formula	symmetry	method	remark	enthalpy of formation [eV per atom]	observed
lanthanum copper silicide LaCu₆Si₂	P4/mmm	OFR2	doubtful: it includes the strain energy of another functional's geometry	-0.29	-
hafnium aluminum boride Hf₂AlB₆	P6/mmm	r²SCAN	-	-0.66	-
CsRbTlBi	Imm2	HSE06	doubtful: it includes the strain energy of another functional's geometry	-0.32	-
Co₃Si₂Ge	P3̄m1	PBEsol	-	-0.37	-
rubidium aluminum sulfide RbAlS₂	Ama2	LDA	doubtful: it includes the strain energy of another functional's geometry	-1.35	-
WNa₃O₃F₃	R3	LDA	-	-2.84	-
Zn₂AlIr₆Nb₃Ca₃	F222	MACE-MPA-0 (machine-learned potential)	-	-0.48	-
Ba2AuCu	Fm-3m	PBEsol	-	-0.27	-
Ru₂PN₃	Pm	r²SCAN	doubtful	0.08	-
Fe-Co-Pt compound Fe₂Co₃Pt₂	C2/m	r²SCAN	doubtful: it relaxed to a cell whose proportions differ from the given one's by over 8%	-0.14	-
Al₂InP₂Sb	I4̄m2	PBEsol	-	-0.25	-
Sr-Ir-Cu-Ga compound Sr₂Ir₃CuGa₄	P4̄m2	PBEsol	-	-0.46	-
Ca-Mg-Au-In compound CaMgAuIn	C2/m	HSE06	doubtful: it includes the strain energy of another functional's geometry	-0.55	-
orthorhombic platinum silicide	-	LDA	doubtful: it includes the strain energy of another functional's geometry	-0.73	formation enthalpy -120 kJ/mol (298.15 K)
HfZrTiTe3Se3	Cm	LDA	doubtful: it includes the strain energy of another functional's geometry	-1.01	-
In₈SeS₇	R3m	r2SCAN+D3(BJ)	-	-0.73	-